LDA run on tetragonal MgS (P42/mnm) finished: atomic volume = 22.9 A^3/atom [expt.: MgS (Fm-3m): volume 17.61 Å³/atom (diffraction)]
PET-OMat-S (machine-learned potential) run on tetragonal Zr2Ni2GaSb (I-42d) finished: atomic volume = 18.2 A^3/atom
PET-OMat-S+D3(BJ) (machine-learned potential) run on tetragonal ordered CsO4I0.5Br0.5 (I-4m2) finished: atomic volume = 21.6 A^3/atom
r²SCAN run on hexagonal Mo3GaC2 (P63/mmc) finished: atomic volume = 12.4 A^3/atom
SevenNet-l3i5 (machine-learned potential) run on Ba3Au2Zn2As4 (P-3m1) finished: atomic volume = 27.0 A^3/atom
LDA run on Hg3As2I2 (C2/m), at 1 GPa finished: atomic volume = 28.2 A^3/atom
AM05 run on BaPtSnGe2 (I4mm) finished: atomic volume = 22.9 A^3/atom
r²SCAN run on tetragonal LaCuIn3 (I4mm) finished: atomic volume = 23.9 A^3/atom
PET-MAD-S 1.6 (machine-learned potential) run on trigonal Lu3C2 (P-3m1) finished: atomic volume = 18.4 A^3/atom
HSE06 run on rhombohedral ordered Sc0.2In0.6Ga0.2N (R3m), -1.5% biaxial strain in the (0001) plane finished: atomic volume = 14.1 A^3/atom
GGA-PBEsol run on rhombohedral ordered Mg0.2Cd0.2Zn0.6Se (R3m) finished: atomic volume = 24.2 A^3/atom
optPBE-vdW run on orthorhombic TaPd2 (Immm) finished: atomic volume = 16.0 A^3/atom [expt.: volume 15.36 Å³/atom (diffraction)]
rVV10 run on tetragonal ScNb4Cu (P4/mmm) finished: atomic volume = 18.2 A^3/atom
PET-OMAD-S (machine-learned potential) run on AlTi (Cmme) finished: atomic volume = 16.2 A^3/atom
r²SCAN run on Fe2GeS4 (I-42m) finished: atomic volume = 20.8 A^3/atom
WC run on trigonal CdZn2Te3 (P3m1), at 1.5 GPa finished: atomic volume = 28.9 A^3/atom